Simulation summary

r2SCANh gives crednerite (MnCuO2) a ΔHf of -1.5 eV per atom.
DFT-r2SCAN predicts that Nb5Sb4 [I4/m] has a ΔHf of -0.4 eV per atom.
HSEsol predicts that Al2InSb3 [Cc] has a ΔHf of -0.2 eV per atom.
r2SCAN+rVV10 gives AuBiCl6 [P-1] a ΔHf of -0.9 eV per atom.
r2SCAN+U+rVV10 gives triclinic nickel(II) metavanadate a ΔHf of -2.1 eV per atom.
r2SCAN+rVV10 predicts that SnAc2Te [R-3m] (treated as non-magnetic) has a ΔHf of -1.4 eV per atom.
DFT-r2SCAN gives Cr2CoSe4 [C2/m] a ΔHf of -0.7 eV per atom.
DFT-r2SCAN gives HfW23N48 [C222] a ΔHf of -0.3 eV per atom.
DFT-HSE06 predicts that Ga3LaBaO7 [Cmm2] has a ΔHf of -2.5 eV per atom.
DFT-r2SCAN gives Fe2Rh2Ga [R-3m] a ΔHf of -0.3 eV per atom.
DFT-r2SCAN predicts that Pb2Zr6O [P4/mnc] has a ΔHf of -0.8 eV per atom.
DFT-r2SCAN gives AlCo6Fe5 [Immm] a ΔHf of -0.3 eV per atom.
DFT-r2SCAN gives bismuth tungsten oxide [Aea2] a ΔHf of -1.8 eV per atom. Experiment gives Bi2WO6 (Pca21) a formation enthalpy of -1441 kJ/mol (oxide-melt solution calorimetry).
DFT-r2SCAN gives Sc12C5N [C2/m] a ΔHf of -0.7 eV per atom.
DFT-r2SCAN predicts that B2 AlDy has a ΔHf of -0.5 eV per atom.
DFT-r2SCAN predicts that In16ON16 [P1] (treated as non-magnetic) has a ΔHf of -0.1 eV per atom.